Simulation summary

DFT-r2SCAN gives trigonal ordered Ga₀.₇₅Al₀.₂₅P₀.₅Sb₀.₅ (space group P3m1, no. 156) (-2% uniaxial strain along [11-20]) (remark: without LO-TO splitting) a highest Γ-point phonon frequency of 430 cm^-1.
AM05 predicts that rhombohedral WZn₂MgO₆ (space group R3, no. 146) has a theoretical band gap E_g of 2.66 eV.
DFT-r2SCAN gives HfSeH2 (space group R3m) (-2.25% biaxial strain in the (0001) plane) a cell volume per atom of 11.5 Å3/atom.
PET-OMat-S (machine-learned potential) gives CsCl-type AlCo a highest Γ-point phonon frequency of the simulation cell of 382.9 cm^-1.
MACE-MPA-0+D3(BJ) (machine-learned potential) predicts that trigonal GaSnCsCl₆ (space group P312, no. 149) has an E_form of -1.49 eV per atom.
DFT-r2SCAN predicts that orthorhombic TaFeO₄ (space group F222, no. 22) has a cell volume per atom of 12.3 Å3/atom.
rev-vdW-DF2 gives cubic TaSi (space group P2₁3, no. 198) an E_form of -0.41 eV per atom.
DFT (LDA) gives monoclinic Ga₂Se₃ (+1.6% biaxial strain in the (001) plane, other dimensions held) a theoretical min. direct gap of 0.905 eV. In experiments on unstrained Ga2Se3 (β, Cc), the band gap is 1.98 eV (300 K, electrical).
DFT-r2SCAN gives rhombohedral IrEuGe₂ (space group R-3m, no. 166) an E_form of -0.71 eV per atom.
DFT-r2SCAN predicts that cubic MnMo₂Ti (space group F-43m, no. 216) (on the lattice of WMo2Mn) has an average nearest-neighbor distance of 2.658 Å and an average nearest-neighbor distance at the 8-coordinate Ti site of 2.658 Å.
DFT-r2SCAN gives tetragonal ordered Cd₀.₂₅Hg₀.₅Zn₀.₂₅Te (space group I-4, no. 82) a cell volume per atom of 33.5 Å3/atom.
DFT-r2SCAN predicts that cubic ordered FrBa₀.₅Sr₀.₅F₃ (space group Fm-3m, no. 225) (+2% biaxial strain in the (111) plane, other dimensions held) has a lowest q = 0 optical phonon frequency ν_opt (minus sign if imaginary) of -55.04 cm^-1.
DFT-PBEsol predicts that VB2 (space group R-3m) (-1.6% uniaxial strain along [0001]) (remark: without LO-TO splitting) has a highest Γ-point phonon frequency of 1000 cm^-1.
DFT-PBEsol predicts that tetragonal NbAlSr₂O₆ (space group P4/mmm, no. 123) (remark: doubtful) has a conduction-band effective mass of 0.40 mₑ.
optB86b-vdW predicts that F (space group C2/m) has a theoretical min. direct gap of 2.175 eV.
MACE-MPA-0 (machine-learned potential) gives NiPtAu8 (space group P4/m) an E_form of 0.05 eV per atom.
DFT-PBEsol gives tetragonal CdPb₂S₂Se (space group I4/mmm, no. 139) an electronic density of states near the Fermi level (within about 0.2 eV) of 0.062 states/eV per atom.
HSE06+D3(BJ) gives monoclinic ordered InSbTe₂.₅Se₀.₅ (space group Pm, no. 6) an E_form of -0.28 eV per atom.
PET-OMAD-S (machine-learned potential) gives rhombohedral ordered HgS₀.₂₅Te₀.₇₅ (space group R3m, no. 160) a second-order elastic constant C44 of 9.88 GPa, a ν_H of 0.377, a speed of sound (longitudinal, polycrystalline) of 2.714 km s⁻¹, a polycrystalline transverse sound velocity of 1.207 km s⁻¹ and a Debye temperature Θ_D from the average sound velocity of 127.4 K.
DFT-r2SCAN predicts that hexagonal GaInZn₄O₇ (space group P6₃/mmc, no. 194) (-1.2% biaxial strain in the (11-20) plane) has a c of 32.44 Å, a density of 6.128 g/cc, an average nearest-neighbor distance of 1.957 Å, a distance from gallium to the closest atom in its first coordination shell of 1.891 Å, a largest Ga–ligand distance in the first coordination shell of 1.954 Å and a strain along the (11-20) plane normal of 1.327 %. As measured, unstrained GaInZn4O7 ((1,4)-type, P63/mmc) has a = 3.284, c = 32.89 Å.
AM05 gives YAlGe (space group Cmcm) a cell volume per atom of 21.7 Å3/atom. Experimentally, it has a volume of 20.31 Å³/atom (diffraction).
SCAN+rVV10 gives rhombohedral ordered Sr₀.₅Ca₀.₅S (space group R-3m, no. 166) (+2% biaxial strain in the (10-10) plane) a total energy per atom referenced to zero strain of 7.457 meV per atom and a direction-averaged in-plane stress σ_ip (positive for tension) of 2.271 GPa.
HSE12 gives CuMoO4-III (space group P-1) (-3% biaxial strain in the (010) plane) (remark: not the ground state) a largest single-site spin moment (m_max) of 0.799 μ_B, a total energy per atom referenced to zero strain of 13.20 meV per atom and a direction-averaged in-plane stress σ_ip (positive for tension) of -6.424 GPa.
DFT-PBEsol predicts that BiCuOTe (space group P4/nmm) has a compression modulus of 78 GPa.
DFT-r2SCAN predicts that tetragonal YOF (space group P4/nmm) has an average high-frequency dielectric constant of 3.207, a mean long-wavelength refractive index of 1.791 and a double refraction (n_e − n_o) of -0.122. In the lab, it shows a refractive index of 1.728 (tetragonal, at 589 nm, middle principal value).
DFT-PBEsol gives hexagonal NiRh₃ (space group P-6m2, no. 187) (remark: not the ground state; doubtful) a lowest q = 0 optical phonon frequency ν_opt (minus sign if imaginary) of 101.5 cm^-1, an ab-plane electron-phonon resistivity at 300 K of 12.41 μΩ·cm, a c-axis ρ_e-ph at 300 K of 10.55 μΩ·cm, an electron-phonon coupling parameter of 0.390 and an average distance an electron travels between collisions at 300 K of 4.454 nm.
rev-vdW-DF2 gives trigonal Ga₂ZnPt₂ (space group P-3m1, no. 164) a cell volume per atom of 16.4 Å3/atom.
DFT-r2SCAN predicts that Ru5Ge (space group P2/m) has a cell volume per atom of 13.8 Å3/atom.
optPBE-vdW predicts that tetragonal In₃Ru (space group P4₂/mnm, no. 136) (+2% biaxial strain in the (110) plane) has a cell volume per atom of 24.1 Å3/atom.
WC gives tetragonal AlBP₂ (space group P-4m2, no. 115) (+1% biaxial strain in the (001) plane) a theoretical band gap E_g of 0.67 eV.
DFT-HSE06 gives MoCuAl2 (space group P4/mmm) (remark: without LO-TO splitting) a highest Γ-point phonon frequency of 370 cm^-1.
DFT-r2SCAN predicts that trigonal In₆PAs₃Sb₂ (space group P3m1, no. 156) (remark: metallic, and in good metals electrons carry most of the heat; the lattice part leaves out scattering by electrons, so may be too high) has a lowest q = 0 optical phonon frequency ν_opt (minus sign if imaginary) of 25.59 cm^-1, an orientation-averaged phonon thermal conductivity at 300 K of 11.43 W/m·K, a κ_lat ⊥ c at 300 K of 12.73 W/m·K and a mean κ_lat of the monoisotopic crystal at T = 300 K of 11.47 W/m·K.